Computed values

Within DFT (r2SCAN), Ta2RuCu (space group I4/mmm) is found to have a bulk modulus of 229 GPa. In the lab, BN (F-43m) shows a bulk modulus of 401 GPa (zincblende, ceramic). BN (space group F-43m) was studied in DFT (PBEsol), where its bulk modulus equals 386 GPa.